First-principles data

* VGaCo3Se8 [R3m]: GGA-PBEsol density of states within about 0.4 eV of the Fermi level 0.418 states/eV per atom
* SnNb2Ba3O9 [P-3m1], +2% equibiaxial strain in (10-10), other strain components zero: DFT-LDA density of states within about 0.4 eV of the Fermi level 0.300 states/eV per atom
* Co3GeSi [Cmcm], no spin: GGA-PBEsol density of states within about 0.4 eV of the Fermi level 0.920 states/eV per atom, energy relative to the ferromagnetic start 13.15 meV per Co atom
* ordered VMn2Ge0.5Si0.5 [I4mm]: r2SCAN+rVV10 (remark: doubtful) density of states within about 0.4 eV of the Fermi level 0.586 states/eV per atom, spin polarisation near the Fermi level -88.11 %, largest spin moment on one atom 1.113 μB
* Ag2Mn2AsS6 [C2]: HSE density of states within about 0.4 eV of the Fermi level 0.192 states/eV per atom, spin polarisation near the Fermi level 98.06 %
* LaCe2Fe3Ge9 [Fmm2], +1.5% biaxial strain in the (001) plane, other dimensions held: HSE density of states within about 0.4 eV of the Fermi level 0.461 states/eV per atom
* PdInF6 [P2/c]: GGA-PBEsol density of states within about 0.4 eV of the Fermi level 0.360 states/eV per atom, energy relative to the P-1 order -36.27 meV/atom
* FeAu4PdSb [P4/mmm]: DFT-LDA (remark: not the ground state) density of states within about 0.4 eV of the Fermi level 0.881 states/eV per atom, largest spin moment on one atom 3.225 μB
* Al7P6Sb [R3m]: GGA-PBEsol density of states within about 0.4 eV of the Fermi level 0.064 states/eV per atom
* Co2BiF9 [P321]: GGA-PBEsol density of states within about 0.4 eV of the Fermi level 0.659 states/eV per atom, spin polarisation near the Fermi level -57.94 %, largest spin moment on one atom 3.000 μB
* MnLaNP [P4/nmm], alternating spin-up and spin-down (110) planes: TM density of states within about 0.4 eV of the Fermi level 0.499 states/eV per atom, largest spin moment on one atom 0.792 μB
* AuCuTi [P6/mmm]: DFT-LDA density of states within about 0.4 eV of the Fermi level 0.754 states/eV per atom
* Mo3NbS4Se4 [P-6m2]: GGA-PBEsol density of states within about 0.4 eV of the Fermi level 0.225 states/eV per atom
* In5B3As5Sb3 [R3m]: r²SCAN density of states within about 0.4 eV of the Fermi level 0.175 states/eV per atom
* Sb3Ga3N5As [P3m1]: DFT-LDA density of states within about 0.4 eV of the Fermi level 0.220 states/eV per atom
* MnSn2 [I4/mcm], spins parallel: AM05 density of states within about 0.4 eV of the Fermi level 0.626 states/eV per atom, spin polarisation near the Fermi level -26.60 %, largest spin moment on one atom 2.126 μB; vs measured: MnSn2 (I4/mcm): ordered moment = 2.33 μB (for Mn, neutron diffraction)